First-principles data

compound	symmetry	system	theory	remark	result	experiment
SnCu3Li7Na4Te9 (510) surface	C2221, No. 20	-	r²SCAN	-	γ_surf 0.27 J m-2	-
BaAuInO4	C2/m	-	r²SCAN	-	crystallographic density Dx 6.84 g/cm3; E_compound − E_competing phases 97 meV per atom; cohesive energy per atom 4.34 eV per atom	-
Mn4Si3	P-31m, No. 162	-	r²SCAN	-	cell volume per atom 12.4 Å^3/atom	-
Ta4Si	C2	-	r²SCAN	-	magnetic moment per atom 0.00 μB/atom	-
GeSi2Te5	P21/c	-	HSE06+D3	-	cell volume per atom 29.8 Å^3/atom	-
MnTa	I41/amd, No. 141	-	r²SCAN	-	bulk elastic modulus 147 GPa	-
Fe2Si4O11	P-1, No. 2	-	r2SCAN+U+rVV10	-	calculated minimum vertical gap between the valence and conduction bands 2.79 eV	-
OsCr2CsO6	P312, No. 149	-	r2SCAN+U	-	crystallographic density Dx 5.26 g/cm3; E_compound − E_competing phases 16 meV per atom	-
Pb3Se4	P21, No. 4	-	r2SCAN+rVV10	-	cell volume per atom 28.7 Å^3/atom	-
FeSi2 (111) surface	Fm-3m, No. 225	-	r²SCAN	-	E_vac − EF 5.08 eV	FeSi2 (Cmce): work function = 4.7 eV (film, ultraviolet photoelectron spectroscopy)
Al6TeO12	R-3, No. 148	-	HSE06	-	calculated VBM–CBM gap 5.09 eV	-
Fe8MgCa4O17	C2, No. 5	-	r2SCAN+U	-	formation energy from the elements -2.23 eV per atom	-
Fe2Cd2Mg5S10	P-3m1, No. 164	-	r2SCAN+rVV10	-	crystallographic density Dx 3.58 g/cm3; E_compound − E_competing phases 54 meV per atom; cohesive energy per atom 3.91 eV per atom	-
RbSc(CO3)2	C2/c	-	G0W0 from r2SCAN	-	calculated direct–fundamental quasiparticle gap difference (G₀W₀, electron–hole interaction neglected) 0.28 eV	-
YMn2SnSi	I4mm	-	r²SCAN	-	magnetic moment per atom 0.00 μB/atom	-
CuV	P4/nmm, No. 129	-	r²SCAN	-	cell volume per atom 12.6 Å^3/atom	-
NbPO5	P42/m, No. 84	-	r²SCAN	-	magnetic moment per atom 0.00 μB/atom	-
Ni2N3O3F7	Cm, No. 8	-	r2SCAN+rVV10	-	modulus of rigidity 24 GPa; tensile modulus 63 GPa	-
cubic boracite Mg3B7O13Cl (111) surface	-	-	r²SCAN	perhaps lowered by a distortion	γ_surf 1.51 J m-2	-
Al2WAs4	I-4, No. 82	-	r2SCAN+rVV10	-	magnetic moment per atom 0.00 μB/atom	-
Ta2O7C	C2/c, No. 15	-	r2SCAN+rVV10	-	formation energy from the elements -2.52 eV per atom	-
w-BN	P63mc	(10-10) surface	r²SCAN	-	VBM depth below vacuum 6.64 eV	-
Mn2GeC	P63/mmc	(10-12) surface	PBEsol	-	E_vac − EF 4.34 eV	-
Mo2O3	R-3c, No. 167	-	r2SCAN+U	-	bulk elastic modulus 185 GPa	-